Calculations on a (110) film of Ca4Al2N (about 8 Å thick (on the ordered crystal's own axes)) with r²SCAN yield a calculated energy band gap of 0.00 eV. When bulk BiKSe2 (R-3m) is measured, the band gap is 1.09 eV (powder, diffuse reflectance). Calculations on BiKSe$_2$(11$\bar{2}$0) surface in R3m, no. 160 (6.3 Å thin film) with PBEsol+D3(BJ) yield a calculated energy band gap of 1.10 eV. Calculations on La$_3$Y$_2$(10$\bar{1}$1) surface in R$\bar{3}$m, no. 166 (9.3 Å thin film) with HSE06 yield a calculated energy band gap of 0.00 eV. Calculations on the (001) surface of BaPtAl2 in Cmcm (11.0 Å film) with PBEsol yield a calculated energy band gap of 0.00 eV.